{"formula": "Ca2Zn6SiGe", "sg": "Amm2", "xc": "PBEsol", "volume [Å^3/atom]": 17.7}
{"formula": "monoclinic Ni2Si3SnSr2", "sg": "Cm", "case": "-0.75% axial strain in the [100] direction", "xc": "r2SCAN", "largest Sr–ligand distance in the first coordination shell [Å]": 3.651, "mean lateral strain ε_lat [%]": 0.170}
{"formula": "orthorhombic Co2InY2", "sg": "Immm", "xc": "r2SCAN", "total magnetic moment per atom [Bohr magnetons per atom]": 0.39}
{"formula": "monoclinic BePSbSn", "sg": "Cc", "xc": "vdW-DF2", "volume [Å^3/atom]": 25.8}
{"formula": "cubic AlNiTcTi", "sg": "F-43m", "xc": "PBEsol", "E_f [eV/atom]": -0.54}
{"formula": "rhombohedral Co3Mn", "sg": "R-3m", "xc": "PBEsol", "remark": "doubtful", "volume [Å^3/atom]": 10.3}
{"formula": "triclinic GaNbO4", "sg": "P1", "case": "P1-ordered, unlike-pair fraction 65%", "xc": "PBEsol", "remark": "doubtful: it relaxed to a cell whose proportions differ from the given one's by over 8%", "CBM effective mass [m₀]": 2.90}
{"formula": "orthorhombic AgCo2Ir2Ni", "sg": "Amm2", "xc": "SevenNet-0 (machine-learned potential)", "volume [Å^3/atom]": 13.5}
{"formula": "orthorhombic Au7PtZr", "sg": "Imm2", "xc": "PBEsol", "E_f [eV/atom]": -0.22}
{"formula": "tetragonal Be2Hg2MgTe5", "sg": "I-4m2", "xc": "r2SCAN", "E_f [eV/atom]": -0.41}
{"formula": "monoclinic Ba2BiO6Ta", "case": "-4.5% axial strain in the [010] direction", "xc": "HSE06", "computed smallest direct gap [eV]": 3.269, "direction-averaged hole mass m_h (harmonic mean) [m₀]": 0.403, "strain energy [meV per atom]": 17.41, "σ_uniaxial (tensile > 0) [GPa]": -7.763, "expt.": "Ba2BiO6Ta (R-3): band gap 3.2 eV (film, 40 nm, optical absorption)"}
{"formula": "tetragonal Al5CoNi3Pt", "sg": "I4/mmm", "xc": "MACE-MPA-0 (machine-learned potential)", "volume [Å^3/atom]": 12.4}